First-principles data

rVV10 predicts that antiperovskite Co$_{4}$N has a magnetic moment per atom of 1.26 μ_B/atom.

EV93 gives MnSr$_{2}$SeO$_{6}$ in I4/m (same cell size and shape as Sr$_{2}$MnTeO$_{6}$) a magnetic moment per atom of 0.30 μ_B/atom.

PBEsol+SOC predicts that Co3Ni in Pm-3m has a magnetic moment per atom of 1.39 μ_B/atom.

GGA-PBEsol gives In$_{2}$Ni in Fm$\bar{3}$m (same cell size and shape as AuIn$_{2}$) a magnetic moment per atom of 0.00 μ_B/atom.

optB88-vdW gives Mn2FeSn in F-43m a magnetic moment per atom of 1.81 μ_B/atom. Measurements on Mn2FeSn (alloy, P63/mmc) find a saturation moment per atom of 1.045 μB (5 K, neutron powder diffraction).

DFT-LDA gives Al$_{2}$Co$_{3}$Ti in P4/mmm a magnetic moment per atom of 0.00 μ_B/atom.

EV93 predicts that Mn$_{3}$Ge in I4/mmm (+1% biaxial strain parallel to (100), zero out-of-plane strain) (remark: not the ground state) has a magnetic moment per atom of 1.25 μ_B/atom. As measured, unstrained Mn3Ge (D0_22, I4/mmm) has a saturation moment per atom of 0.23 μB (298 K, composition Mn3.4Ge).

LDA (VWN) gives ZnIrBa$_{2}$O$_{6}$ in Fm$\bar{3}$m (remark: not the ground state) a magnetic moment per atom of 0.24 μ_B/atom.

HSE predicts that Na3CrMo2O6 in C2/m (remark: not the ground state) has a magnetic moment per atom of 0.25 μ_B/atom.

GGA-PBEsol gives Yb3LuCo8 in P-4m2 (remark: doubtful) a magnetic moment per atom of 0.84 μ_B/atom.

r2SCAN+rVV10 predicts that MnNi2Ga in Fm-3m has a magnetic moment per atom of 1.18 μ_B/atom. Experiment gives it a saturation moment per atom of 1.05 μB.

r2SCANh predicts that NaLa2FeO6 in R-3 has a magnetic moment per atom of 0.30 μ_B/atom.

WC gives γ′-AlNi$_{3}$ (ε$_{biax}$ = +2.4% in the (110) plane) (remark: doubtful: the smearing may have much effect on the result) a magnetic moment per atom of 0.16 μ_B/atom. Measurements on unstrained AlNi3 (L12, Pm-3m) find a saturation moment per atom of 0.0575 μB.

PBEsol+SOC predicts that GdCo2Si2 in I4/mmm has a magnetic moment per atom of 0.00 μ_B/atom.

HSE predicts that GdLaO2 in C2/m has a magnetic moment per atom of 1.74 μ_B/atom.

rSCAN gives PbGaFe in F$\bar{4}$3m (remark: not the ground state) a magnetic moment per atom of 0.80 μ_B/atom.

GGA-PBEsol predicts that Ir$_{4}$FeGe$_{3}$ in P4/mmm has a magnetic moment per atom of 0.40 μ_B/atom.

rVV10 predicts that VZrBr$_{6}$ in P$\bar{3}$1m (under 1.5 GPa pressure) has a magnetic moment per atom of 0.00 μ_B/atom.

PBEsol+SOC predicts that Co2PdPtNi8 in C2/m has a magnetic moment per atom of 0.79 μ_B/atom.

GGA-PBEsol gives Gd5In in P4/mmm a magnetic moment per atom of 6.17 μ_B/atom.

LAK gives ZnCo in Pm$\bar{3}$m (remark: doubtful) a magnetic moment per atom of 0.79 μ_B/atom.

r²SCAN gives V2Zn5In in C222 a magnetic moment per atom of 0.63 μ_B/atom.

TM predicts that SnInCo$_{2}$Fe$_{8}$ in I4/mmm has a magnetic moment per atom of 1.93 μ_B/atom.

PBEsol+SOC gives CrSn4 in Im-3m a magnetic moment per atom of 0.56 μ_B/atom.

PBEsol+SOC predicts that La2FeZnO6 in R-3 has a magnetic moment per atom of 0.20 μ_B/atom.

LDA+U predicts that V$_{2}$Ba$_{2}$Se$_{2}$OF$_{2}$ in I4/mmm (+1.5% [100] uniaxial strain) (remark: not the ground state) has a magnetic moment per atom of 0.67 μ_B/atom.

GGA-PBEsol predicts that Mn$_{3}$Hg$_{3}$Se$_{4}$Te$_{2}$ in P3m1 (remark: not the ground state) has a magnetic moment per atom of 1.23 μ_B/atom.

AM05+U predicts that MnSbO$_{2}$I in P2$_{1}$/m (same cell size and shape as CdSbO$_{2}$I) has a magnetic moment per atom of 1.00 μ_B/atom.

rVV10 predicts that VZnBr4 in C2/m (remark: not the ground state) has a magnetic moment per atom of 0.50 μ_B/atom.

HSE predicts that MnGa2S4 in I-4 (+3% biaxial strain in the (001) plane, other dimensions held) has a magnetic moment per atom of 0.71 μ_B/atom.

PBEsol+SOC predicts that Ba$_{2}$CoI$_{6}$ in C2/m has a magnetic moment per atom of 0.33 μ_B/atom.

mBJ gives MnLaSbO$_{6}$ in P312 (ε$_{biax}$ = -3% in the (10$\bar{1}$0) plane) a magnetic moment per atom of 0.33 μ_B/atom.